At the r2SCAN level, IrLaSe (space group P4/nmm) shows a cell volume per atom of 24.1 Å3/atom. According to r2SCAN, SrZnO2 (strontium zinc oxide) (space group P3121) has a cell volume per atom of 15.2 Å3/atom. In the lab, SrZnO2 (Pnma) shows a volume of 13.90 Å³/atom (diffraction). According to r2SCAN, Ba3Cu2 (space group P-6m2) has a cell volume per atom of 41.8 Å3/atom. At the r2SCAN level, LiAg3O2 (space group Ibam) shows a cell volume per atom of 14.0 Å3/atom. Measurements on LiAg3O2 (Ibam) find a volume of 14.10 Å³/atom (diffraction). According to r2SCAN, Bi4Hf3Ni4 (space group P-43m) has a cell volume per atom of 21.2 Å3/atom. According to r2SCAN, Cd2PdPt (space group P4/mmm) has a cell volume per atom of 16.9 Å3/atom. According to r2SCAN, BrH2K2N (space group Cmm2) has a cell volume per atom of 20.0 Å3/atom. At the r2SCAN level, Na2HfF6 (sodium hexafluorohafnate) (space group P21/c) shows a cell volume per atom of 12.7 Å3/atom. According to r2SCAN, Ba2SmTaO6 (barium samarium tantalate) (space group R-3) has a cell volume per atom of 15.6 Å3/atom. According to r2SCAN, fluorite-type strontium bromide has a cell volume per atom of 33.8 Å3/atom. In experiments on SrBr2 (P4/n), the volume is 32.22 Å³/atom (diffraction). At the r2SCAN level, SrMnSbF (space group P4/nmm) shows a cell volume per atom of 22.1 Å3/atom. At the HSE06 level, GaO6SbSr2 (space group R-3) shows a cell volume per atom of 12.2 Å3/atom. At the r2SCAN level, CaHO13P3Pb4 (space group P63) shows a cell volume per atom of 13.8 Å3/atom. According to r2SCAN, H2IrMg2 (space group I4/mmm) has a cell volume per atom of 12.8 Å3/atom. According to r2SCAN+rVV10, BiInTe (space group R-3m) has a cell volume per atom of 36.8 Å3/atom. At the r2SCAN+rVV10 level, TlLaSe2 (space group P63/mmc) shows a cell volume per atom of 31.8 Å3/atom. At the PBEsol level, CuSiSr (space group P-6m2) shows a cell volume per atom of 21.9 Å3/atom. At the r2SCAN level, KNO2 (potassium nitrite) (space group P21/c) shows a cell volume per atom of 17.6 Å3/atom. In the lab, KNO2 (Cm) shows a volume of 18.41 Å³/atom (diffraction). According to r2SCAN, FeOs4Ru (space group P-6m2) has a cell volume per atom of 13.6 Å3/atom. According to r2SCAN, BiCs2O6Re (space group R3) has a cell volume per atom of 20.6 Å3/atom. According to r2SCAN, PbGeO3 (lead metagermanate) (space group R-3) has a cell volume per atom of 16.1 Å3/atom. As measured, PbGeO3 (P2/c) has a volume of 15.95 Å³/atom (diffraction). At the vdW-DF-cx level, Li2(OH)Cl (lithium hydroxide chloride) (space group P4mm) shows a cell volume per atom of 11.5 Å3/atom. At the r2SCAN+rVV10 level, Cs6O2Te (space group P31m) shows a cell volume per atom of 41.1 Å3/atom. According to r2SCAN, C3GaTi4 (space group R-3m) has a cell volume per atom of 11.9 Å3/atom.